ordered Na0.5Li0.5Se [P3m1] by HSE03 → computed electronic band gap 1.1 eV
vacancy-ordered double perovskite Cs2SnCl6 [Fm-3m] by r²SCAN (remark: doubtful: it includes the strain energy of another functional's geometry) → formation energy from the elements -1.8 eV per atom
Sc2SeTe2, isolated sheet by LDA (remark: doubtful) → valence band maximum below the vacuum level 5.6 eV
ordered W0.5Mo0.5SeS [P-6m2], superlattice, 2/2 stacking by r²SCAN+rVV10 → atomic volume 19 Å³ per atom
FeBr2 (iron bromide), isolated sheet, parallel-stacked bilayer, Br on top of Br by rev-vdW-DF2 → work function Φ 5.4 eV
EuCd2Sb2 (europium cadmium antimonide) [P-3m1] by PBE → atomic volume 30 Å³ per atom
WSeTe, isolated sheet by r²SCAN → computed electronic band gap 1.5 eV
KLaHfTiO6 [Pmm2], superlattice, 2/2 stacking by optB88-vdW → formation energy from the elements -3.6 eV per atom
ordered Si0.5Ge0.5S2 [Pccm], superlattice, 1/1 stacking by LDA → formation energy from the elements -0.6 eV per atom
CoIrNi2Cu4 intermetallic [Pm], superlattice, 1/1 stacking by r²SCAN → magnetization M 0.5 Bohr magnetons per atom
ordered ScTa0.5Nb0.5O4 [P2], superlattice, 1/1 stacking by PBE (remark: doubtful) → directionally averaged hole effective mass (harmonic mean) 2.526 m_0
Cs2AgAuO2 (cesium silver gold oxide) [Amm2], superlattice, 2/2 stacking by PBE → computed electronic band gap 1.6 eV
wurtzite HgTe [P63mc] by r²SCAN → atomic volume 36 Å³ per atom; vs experimental value: HgTe (F-43m): volume = 34.01 Å³/atom (diffraction)
ordered MnAs0.5P0.5 [Pmc2_1], superlattice, 3/3 stacking by PBEsol → As–neighbour distance averaged over the 8 closest atoms 2.517 Å
NbSiCSn [Pmn2_1] by SCAN → density of states within about 0.4 eV of the Fermi energy 0.438 states/eV per atom
α-FeSO4 [Cmcm] by PBE → lattice constant a 5.299 Å, lattice parameter b 8.105 Å, lattice constant c 6.717 Å, crystallographic density D_x 3.498 g/cc, mean nearest-neighbour distance 1.577 Å, Fe–neighbour distance averaged over the 6 closest atoms 2.161 Å; vs experimental value: density = 3.65 g/cm³ (α, CrVO4 type, powder, X-ray density)
BP, sheet by rev-vdW-DF2 → valence band maximum below the vacuum level 5.2 eV
K2La2BiSb [Imm2], 1 + 1 superlattice by MACE-MPA-0 (machine-learned potential) → bulk modulus B 31 GPa
AlGaN2 [P3m1], 1 + 1 superlattice by PBEsol → electron effective mass m* 0.22 m_0
ordered InMg0.5Zn0.5SiN3 [P1], superlattice, 1/1 stacking by PET-OMat-S+D3(BJ) (machine-learned potential) → θ_D from the mean sound velocity 581.3 K
ordered Cd0.75Zn0.25S0.5Te0.25Se0.25 [Pm], superlattice, 2/2 stacking by HSE06@PBE → computed electronic band gap 1.0 eV
TiWAlC (titanium tungsten aluminum carbide) [P6_3mc] by RPBE → density of states within about 0.4 eV of the Fermi energy 0.418 states/eV per atom
MoSTe, isolated sheet, parallel-stacked bilayer with S in the hollow position by PBE+D3(BJ) (remark: doubtful) → work function Φ 3.3 eV
ordered In0.5Ga0.5Se, isolated sheet, 2L, parallel, top-layer Se over bottom-layer In by LDA (remark: doubtful) → valence band maximum below the vacuum level 6.0 eV
MgNb3 intermetallic [Pm-3n] by PET-MAD-S 1.6 (machine-learned potential) → atomic volume 19 Å³ per atom
HfTiSi2 [P21/c], 2 + 2 superlattice by CHGNet 0.3.0 (machine-learned potential) → atomic volume 16 Å³ per atom
rock-salt HfC [Fm-3m] by MS2 → density of states within about 0.4 eV of the Fermi energy 0.139 states/eV per atom
ordered SnTe0.25S0.25Se0.5 [P4/mmm], superlattice, 1/1 stacking by HSE06 (remark: doubtful: the step to a band edge, which was taken from another method's bands, may not hold here) → computed electronic band gap 0.0 eV
ordered In0.5Ga0.5Sb [P3m1], superlattice, 3/3 stacking by AM05 (remark: doubtful: it includes the strain energy of another functional's geometry) → formation energy from the elements -0.1 eV per atom
Sb2SeTe2, isolated sheet by HSE06@PBE → computed lowest direct bandgap 1.280 eV
MoW3 [R-3m] by PBE → formation energy from the elements 0.0 eV per atom
ordered Hf0.5Zr0.5Ge0.5Si0.5S [Pmm2], superlattice, 1/1 stacking by PBEsol → crystallographic density D_x 7.205 g/cc, mean nearest-neighbour distance 2.605 Å, lattice constant a 3.551 Å, lattice parameter b 3.552 Å, lattice constant c 7.941 Å, Zr–neighbour distance averaged over the 9 closest atoms 2.738 Å